NiCo2V3Si3 (P3m1, no. 156), +1.6% uniaxial strain along [1-100] by DFT-PBEsol => net moment 0.07 μB per atom
GeSb2S4 (R3m, no. 160), +1% uniaxial strain along [0001], other dimensions held by r2SCAN+rVV10 => mean distance to the nearest neighbour 2.641 Å, shortest distance from Sb to its first shell of neighbours 2.643 Å, longest distance from Sb to its first shell of neighbours 2.899 Å
ordered In0.5Ga0.5N (P-4m2, no. 115) by DFT-HSE06 => calculated band gap 1.44 eV [measured: In0.5Ga0.5N (alloy, wurtzite, P63mc): band gap = 1.75 eV (film, 295 K, optical absorption)]
Al2GaInO6 (R3, no. 146) by DFT-PBE (remark: doubtful: it includes the strain energy of another functional's geometry) => energy of formation -2.25 eV per atom
Cs2SnBrClI4 (I4mm), +3% biaxial strain in the (001) plane, other dimensions held by DFT-PBEsol (remark: doubtful) => hole mass (harmonic mean over directions) 0.825 m_e
Sb2GaP2As (P3m1, no. 156) by DFT-r2SCAN (remark: doubtful: it includes the strain energy of another functional's geometry) => energy of formation 0.08 eV per atom
Cu3Co2 (R-3m, no. 166), +1% biaxial strain in the (0001) plane, other dimensions held by DFT-PBE => net moment 0.64 μB per atom
RhCo2 (I4/mcm, no. 140), on the lattice of Co2Cu by vdW-DF-C09 => density of states within about 0.2 eV of the Fermi level 1.238 states/eV per atom, spin polarisation near the Fermi level -18.87 %, largest spin moment on one atom 1.551 μB
GaFeMo (I4mm, no. 107), +3.6% uniaxial strain along [001], other dimensions held by DFT-PBEsol (remark: doubtful) => density of states within about 0.2 eV of the Fermi level 0.796 states/eV per atom, mean Fermi velocity 2.785 10⁵ m/s, energy relative to the unstrained cell 13.15 meV/atom, uniaxial stress, positive in tension 8.723 GPa
PbK4O4 (P-1, no. 2), at 0.5 GPa by HSE06@PBE => calculated band gap 3.30 eV
ScYO3 (P63/mmc, no. 194) by DFT-PBE => energy of formation -3.56 eV per atom
SnCuAg2 (Pmm2, no. 25), +2% uniaxial strain along [010] by DFT-PBE => volume 18.3 Å³ per atom
orthorhombic PbCsCl3 (Pnma, no. 62), on the lattice of CsPbBr3 by DFT (LDA) => mean distance to the nearest neighbour 2.960 Å, mean distance from the Cl site to its first shell of neighbours 2.907 Å
Al2Mg3N4 (C2/c, no. 15), -2.25% biaxial strain in the (010) plane, other dimensions held by DFT-PBEsol (remark: without LO-TO splitting) => top optical phonon 830 cm⁻¹
MgCsF3 (Pm-3m, no. 221), +3% uniaxial strain along [111] by DFT-PBEsol => calculated smallest direct gap 6.676 eV
VCoPb2O6 (Pmm2, no. 25) by RPBE => net moment 0.40 μB per atom